DFT results

r2SCAN+rVV10 gives tetragonal In₂FeSe₃S [P4₁] an energy of formation of -0.6 eV per atom.

DFT (r2SCAN) gives NbRhGe [Pnma] an energy of formation of -0.7 eV per atom.

evGW0 predicts that hexagonal MoS₂ [P6̄m2] has a calculated band gap of 1.8 eV.

r2SCAN+U predicts that α-VNaO₂ has a shear modulus of 83 GPa and a Young's modulus of 205 GPa.

r2SCAN+rVV10 gives trigonal PbKP [P3m1] (NSP calculation) an energy of formation of -0.4 eV per atom.

DFT (r2SCAN) predicts that SrZnO [C2/m] has an energy of formation of -2.0 eV per atom.

r2SCAN+rVV10 gives CuMgMnPtSe4 [P3m1] an energy of formation of -0.7 eV per atom.

DFT (r2SCAN) gives tetragonal Ru₂CaAs₂ [I4/mmm] a bulk modulus of 104 GPa.

r2SCAN+U predicts that rhombohedral Cr₇AlO₁₂ [R3] has a largest atomic moment of 2.44 μB, a magnetisation of 0.18 T and a lead of parallel spins over the best other order of -47 meV per magnetic atom.

r2SCAN+rVV10 predicts that orthorhombic Sn₂MgSb₂ [Cmc2₁] has a volume of 28 Å³ per atom.

r2SCAN+rVV10 gives BiSc2Se5 [C2/m] a calculated least direct gap of 0.87 eV.

DFT (r2SCAN) gives tetragonal ordered K₀.₅Na₀.₅Ba₀.₅Sr₀.₅Ir₃Ge₃ [P4mm] a calculated band gap of 0.0 eV.

DFT (r2SCAN) gives rhombohedral ZnRb₃SbSe [R3m] a net moment of 0.0 μB per atom.

r2SCAN+rVV10 predicts that monoclinic AlBi₂O₅ [C2/c] has a volume of 14 Å³ per atom.

DFT (r2SCAN) gives a (0 3 1)-oriented orthorhombic Al₂Ga₄Au₃ surface [Immm] a work function of 4.4 eV.

DFT (r2SCAN) gives LuSbO4 [P2/c] an electronic permittivity by r2SCAN of 3.99.

r2SCAN+U+rVV10 predicts that Y2CoSnO6 [P21/m] has a largest atomic moment of 2.54 μB, a magnetisation of 0.00 T and a lead of parallel spins over the best other order of -48 meV per magnetic atom.

hybrid DFT (HSE06) gives NaSrGd2Y3O5Cl6 [Cm] a net moment of 0.0 μB per atom.

DFT (r2SCAN) predicts that monoclinic Tm₂Sr₃Si₅ [P2₁/m] (remark: 4f moments left out; the magnetic order is undecided) has a largest atomic moment of 0.08 μB, a magnetisation of 0.01 T and a size of the spin polarisation at Fermi level of 4 %.

G0W0@r2SCAN (with r2SCAN's spin-orbit coupling added) gives orthorhombic TaCsS₃ [Cmc2₁] a calculated least direct gap by G0W0 with spin-orbit coupling of 1.68 eV and a calculated excess of the least direct gap over the band gap by G0W0 with spin-orbit coupling of 0.00 eV.

DFT (r2SCAN) gives triclinic MgCu₅O₈ [P1̄] a density of 5.47 g/cm³, an energy above competing phases of 11 meV/atom and a cohesive energy of 4.11 eV/atom.

r2SCAN+rVV10 predicts that monoclinic SnAs [C2/m] (NSP calculation) has a calculated band gap of 0.3 eV.

DFT (r2SCAN) predicts that PbCl2 [Fm-3m] has a density of 5.37 g/cm³, an energy above competing phases of 19 meV/atom and a cohesive energy of 3.18 eV/atom. In the lab, PbCl2 (Pnma) shows a density of 5.85 g/cm³ (specific gravity) and a cohesive energy of 2.7 eV per atom.

DFT (r2SCAN) predicts that a (32̄1̄2)-oriented rhombohedral Ti₆NiN₇ surface [R3̄] has a work function of 3.9 eV.

hybrid DFT (HSE06) predicts that orthorhombic Gd₂LiHI₄ [Pmma] has a calculated least direct gap of 0.76 eV.

DFT (r2SCAN) gives a (101̄4)-oriented hexagonal TiU surface [P6/mmm] a surface energy of 2.0 J/m².

DFT (r2SCAN) predicts that Cs2SrHgBi2 [Pmc21] has an energy of formation of -0.6 eV per atom.

r2SCAN+rVV10 gives monoclinic CuCo₃TaAs₄ [Pm] a largest atomic moment of 1.55 μB, a magnetisation of 0.33 T, a size of the spin polarisation at Fermi level of 28 % and a lead of parallel spins over the best other order of 6 meV per magnetic atom.

r2SCAN+rVV10 gives orthorhombic GeS2 [Fdd2] an energy of formation of -0.4 eV per atom. In the lab, GeS2 (P21/c) shows a formation enthalpy of -0.431 eV per atom (at 298 K, by fluorine bomb calorimetry).

r2SCAN+rVV10 gives Sn2GeAs4 [P-42m] a density of 5.54 g/cm³, an energy above competing phases of 41 meV/atom and a cohesive energy of 3.36 eV/atom.

r2SCAN+rVV10 gives trigonal Rh₂SbTe₆ [P3̄m1] a density of 7.65 g/cm³, an energy above competing phases of 76 meV/atom, a cohesive energy of 3.56 eV/atom and a states at Fermi level of 0.57 per eV per atom.

DFT (r2SCAN) predicts that cubic CdRuY₄ [F4̄3m] has a net moment of 0.0 μB per atom.